First-principles data

Q: What does optB86b-vdW give for bcc In?
A: The average volume per atom is 26.8 Å³/atom.
Experimentally, In (I4/mmm) has a volume of 25.49 Å³/atom (diffraction).

Task: estimate the DFT (PBEsol) result for Cs2FCl (R-3m, no. 166).
Answer: average volume per atom 32.7 Å³/atom

Task: estimate the optB88-vdW result for cubic SrTiO3 (Pm-3m).
Answer: average volume per atom 12.1 Å³/atom
Experiment gives it a volume of 11.85 Å³/atom (diffraction).

Q: What does DFT (PBE) give for PdAu2 (Cmcm, no. 63)?
A: The average volume per atom is 17.0 Å³/atom.

Q: What does rigid-ion Morse (force field) give for MgZn3O4 (P3m1, no. 156) (-3.6% biaxial strain in the (0001) plane)?
A: The average volume per atom is 11.4 Å³/atom.

Task: estimate the DFT (LDA) result for LiMgF3 (Pm-3m).
Answer: average volume per atom 8.7 Å³/atom

Task: estimate the DFT (PBE) result for FePd2PtNi4 (P4mm).
Answer: average volume per atom 12.8 Å³/atom

Q: What does DFT (PBE) give for Rh4V4Si6Ge (I4/mmm)?
A: The average volume per atom is 13.8 Å³/atom.